| Crystal | Space group | Case | expt. | Functional | Remark | Result |
|---|---|---|---|---|---|---|
| ordered Sc0.25Ga0.125Al0.625N | Cm | neutral missing aluminum atom (v_Al) (site 4 of 4), 64-site supercell | - | mBEEF | - | net spin moment of the cell 2.999 μB; largest spin moment on one atom 0.558 μB |
| As2 Ca1 | Pnma | substitutional germanium on the arsenic site (Ge_As) (7-fold site), 1 out of 16 | - | r2SCAN+rVV10 | doubtful | net spin moment of the cell 0.481 μB; largest spin moment on one atom 0.073 μB |
| ordered Hf2.5Zr0.5ZnP | Cm | - | - | PET-OMAD-S (machine-learned potential) | - | volume 18.8 Å³ per atom |
| Nb2 Ru3 Ti1 | P-3m1 | (10-10) slab, 7.6 Å thick layer | - | PBEsol | - | density of states within about 0.2 eV of the Fermi level 0.846 states/eV per atom |
| ordered BaIn0.5Ga3.5 | P-4m2 | neutral missing barium atom (v_Ba), 30-site supercell | - | BLYP | - | density of states within about 0.4 eV of the Fermi level 0.320 states/eV per atom |
| B-Ta2O5 | C2/c | - | a = 12.785, b = 4.854, c = 5.528 Å (X-ray powder diffraction, on the paper's own axes) | r²SCAN | - | lattice constant a 12.82 Å; lattice constant b 4.867 Å; lattice constant c 5.534 Å |
| CaScHf2N4 | Imma | (110) surface, 6.9 Å film | - | HSE06 | - | work function 1.86 eV |
| orthorhombic Ba2SiO4 | Pnma | Sr substituting for Ba (7-fold site), 1 in 8 | - | MACE-MPA-0 (machine-learned potential) | - | substitution energy -0.25 eV |
| Au2 Cu8 Si1 | C2/m | (100) slab, 12.7 Å thick layer | - | LDA | - | density of states within about 0.2 eV of the Fermi level 0.278 states/eV per atom |
| ordered BeSe0.5Te0.5 | I-42d | - | - | PBEsol | - | elastic Debye temperature 382.3 K |
| NbZn | P4/nmm | - | - | r²SCAN | - | lattice constant a 3.424 Å; lattice constant c 5.688 Å; density 7.882 g/cm³; mean distance to the nearest neighbour 2.761 Å; mean distance from Nb to its 10 nearest neighbours 2.811 Å |
| Mo1 Si1 Ta1 | - | (010)-oriented slab, film thickness ca. 12 Å, Miller indices {100} in the underlying tetragonal lattice, V substitution at the outermost Ta positions | - | HSE06 | - | density of states within about 0.2 eV of the Fermi level 0.434 states/eV per atom; spin polarisation near the Fermi level 3.82 %; largest spin moment on one atom 1.922 μB |
| ordered TiW0.5Mo0.5S4 | Imm2 | neutral missing sulfur atom (v_S) (site 1 of 4), 24-site supercell | - | rVV10 | doubtful: the average over energy may be far from the value at the Fermi level itself, and can even change the other way | density of states within about 0.4 eV of the Fermi level 0.406 states/eV per atom |
| ordered AlP0.25As0.25Sb0.5 | P3m1 | - | - | r²SCAN | - | lattice constant a 4.143 Å; lattice constant c 13.68 Å |
| Al3 Mg4 Rh8 Si1 | Pm-3m | - | - | HSE06 | - | volume 13.5 Å³ per atom |
| Ga2 O7 Si2 | P21/c | substitutional lead on the gallium site (Pb_Ga), 1 out of 8 | - | r2SCAN+rVV10 | - | net spin moment of the cell 1 μB; largest spin moment on one atom 0.194 μB |
| Pt3Pd2Ga | C2/m | (010) surface, 8.4 Å film | - | HISS | doubtful: it includes the strain energy of another functional's geometry | surface energy 1.84 J/m² |
| Bi2 Ca1 Mn2 | P21/m | - | - | HSE06 | not the ground state | calculated band gap 0.00 eV |
| La3SnO3 | P-1 | S substituting for O (site 3 of 3), 1 in 12 | - | optB88-vdW | doubtful | density of states within about 0.4 eV of the Fermi level 0.239 states/eV per atom |
| Au1 Cu1 In2 Te4 | Fmm2 | - | - | PBEsol | - | volume 31.1 Å³ per atom |
| Ir1 Ni3 | P4/mmm | (110) slab, 5.5 Å thick layer | - | HSE06 | doubtful: it includes the strain energy of another functional's geometry | surface energy 1.88 J/m² |
| Al1 Rh9 V2 | P4/mmm | - | - | r2SCAN+D3(BJ)-ATM | - | density of states within about 0.4 eV of the Fermi level 0.749 states/eV per atom |
| Ag15 Au1 In4 | P4/mmm | neutral gold-on-indium antisite (Au_In) (site 1 of 2), 40-atom supercell, referenced to the pure elements | - | r2SCAN+D4+SOC | doubtful: it includes the strain energy of another functional's geometry | formation energy -0.03 eV |
| Ge1 La1 P1 Ru2 | I4mm | (100) slab, 4.1 Å thick layer | - | HSE06 | - | work function 4.13 eV |